DFT results

compound  space group  theory  volume per atom [Å3/atom]  measured
Ge1 Hf1 O8 Si1 Ti1  Pm  PBEsol  10.0  -
Ge2 Pd6 Si1  P-6  MACE-MPA-0 (machine-learned potential)  15.2  -
GaAlSb2  R3m  PBE  30.0  -
Al5GaP2As4  Cm  GFN1-xTB (tight binding)  21.8  -
W4Ni  Fmmm  PET-OMat-S (machine-learned potential)  15.1  -
FePt3Ni2  P4/mmm  EAM (force field)  12.7  -
As1 B3 Ga1 N3  Cm  PBE+D3(BJ)  12.0  -
NiCu3  Pmmm  MEAM (force field)  11.6  -
Cu2 S1 Se2 Sn1 Te1 Zn1  P1  PBEsol  23.0  -
S2 Se1 Te1 Zr2  Pm  PBE+D3(BJ)  24.4  -
ordered Si$_{0.5}$Ge$_{0.25}$Sn$_{0.25}$  P3m1  PET-MAD-S 1.6 (machine-learned potential)  24.4  -
Al1 Nb1 Ru2  P4/mmm  CHGNet 0.3.0 (machine-learned potential)  14.8  Al1 Nb1 Ru2 (Fm-3m): volume = 14.43 Å³/atom (diffraction)